DFT results

[r²SCAN+U] MnPCl₇ (P6₃, #173): max. atomic moment = 4.50 Bohr magnetons, magnetisation μ0M = 0.00 T, energetic preference for ferromagnetism over the lowest-lying alternative ordering = -16.7 meV per magnetic atom
[r²SCAN+rVV10] CrHg₃S₂F₆ (P3̄m1, #164) (remark: the magnetic order is undecided): max. atomic moment = 1.61 Bohr magnetons, magnetisation μ0M = 0.11 T, energetic preference for ferromagnetism over the lowest-lying alternative ordering = 0.0 meV per magnetic atom
[r2SCAN meta-GGA] ZrSmSb (I4/mmm, #139) (remark: 4f moments left out; the magnetic order is undecided): max. atomic moment = 0.13 Bohr magnetons, magnetisation μ0M = 0.08 T, magnitude of the spin polarisation of the Fermi-level density of states = 22 %, energetic preference for ferromagnetism over the lowest-lying alternative ordering = 1 meV per magnetic atom
[r2SCAN meta-GGA] Fe₂Zn₂S₅ (P1, #1): max. atomic moment = 3.53 Bohr magnetons, magnetisation μ0M = 0.00 T, energetic preference for ferromagnetism over the lowest-lying alternative ordering = -317 meV per magnetic atom
[r²SCAN+U] tripotassium hexafluorocobaltate (K₃CoF₆) (P2/m, #10): max. atomic moment = 3.16 Bohr magnetons, magnetisation μ0M = 0.00 T, energetic preference for ferromagnetism over the lowest-lying alternative ordering = -1 meV per magnetic atom
[r2SCAN meta-GGA] LiMn2C2 (I4/mmm) (remark: the magnetic order is undecided): max. atomic moment = 1.58 Bohr magnetons, magnetisation μ0M = 0.63 T, magnitude of the spin polarisation of the Fermi-level density of states = 31 %, energetic preference for ferromagnetism over the lowest-lying alternative ordering = 4 meV per magnetic atom
[r²SCAN+U+rVV10] Mn₂NaKO₄ (P2₁, #4): max. atomic moment = 3.32 Bohr magnetons, magnetisation μ0M = 0.00 T, energetic preference for ferromagnetism over the lowest-lying alternative ordering = -42 meV per magnetic atom
[r2SCAN meta-GGA] CsKRuO4 (P-3m1): max. atomic moment = 0.78 Bohr magnetons, magnetisation μ0M = 0.00 T, energetic preference for ferromagnetism over the lowest-lying alternative ordering = -1 meV per magnetic atom
[r2SCAN meta-GGA] Ni₆Mn₃Mg₄Sb₇ (R3, #146): max. atomic moment = 3.93 Bohr magnetons, magnetisation μ0M = 0.37 T, magnitude of the spin polarisation of the Fermi-level density of states = 12 %, energetic preference for ferromagnetism over the lowest-lying alternative ordering = 44 meV per magnetic atom
[DFT (PBE)] Ti2Fe3Ge2 (R3m): max. atomic moment = 1.16 Bohr magnetons, magnetisation μ0M = 0.22 T, magnitude of the spin polarisation of the Fermi-level density of states = 73 %, energetic preference for ferromagnetism over the lowest-lying alternative ordering = 8 meV per magnetic atom
[r²SCAN+U+rVV10] CrInO₃ (R3c, #161) (remark: the magnetic order is undecided): max. atomic moment = 2.45 Bohr magnetons, magnetisation μ0M = 0.64 T, energetic preference for ferromagnetism over the lowest-lying alternative ordering = 0.0 meV per magnetic atom; vs experimental value: CrInO3 (Pnma): ordered moment = 2.5 μB (for Cr, 1.5 K, neutron powder diffraction)
[r2SCAN meta-GGA] NiFe₁₅ (R3̄m, #166): max. atomic moment = 2.81 Bohr magnetons, magnetisation μ0M = 2.53 T, magnitude of the spin polarisation of the Fermi-level density of states = 62 %, energetic preference for ferromagnetism over the lowest-lying alternative ordering = 95 meV per magnetic atom